Computed values

Formula; Symmetry; Case; observed; Theory; Remark; Mean atomic volume [Å³ per atom]
Ag8SnSe6; Pmn21; -; volume = 22.80 Å³/atom (diffraction); GGA-PBE; -; 24.1
orthorhombic PtNiCu2Al4; Pmmm; -; -; r²SCAN; -; 13.0
tetragonal HfZrSi2S8; I-4m2; -; -; MACE-MPA-0 (machine-learned potential); -; 21.4
cubic gold (Au); Fm-3m; under 4 GPa; Au (Fm-3m) at ambient pressure: volume = 16.88 Å³/atom (293 K, diffraction); PBE+D3(BJ); -; 17.1
cubic Ti5SiN8; F-43m; -; -; SevenNet-0+D3(BJ) (machine-learned potential); -; 10.3
trigonal ordered Cd0.5Hg0.5S; P3m1; -2% [11-20] uniaxial strain; -; GGA-PBEsol; -; 25.0
cubic rubidium hexafluorostannate (Rb2SnF6); Fm-3m; -; -; PBEsol+D3; -; 17.9
orthorhombic ordered Sc0.5Ga0.5N; Pna21; -; -; PET-OMAD-S (machine-learned potential); -; 12.6
trigonal RuMo2Si6; P-3m1; -; -; r²SCAN; -; 15.3
rhombohedral GePtF6; R-3m; -; -; SevenNet-0 (machine-learned potential); -; 17.4
monoclinic WMoGe2Si2; C2/m; under biaxial strain of +0.75% in the (010) plane; -; GGA-PBEsol; -; 14.3
trigonal CoNiAl; P3m1; -; -; EAM (force field); doubtful: it relaxed to a cell whose proportions differ from the given one's by over 8%; 12.6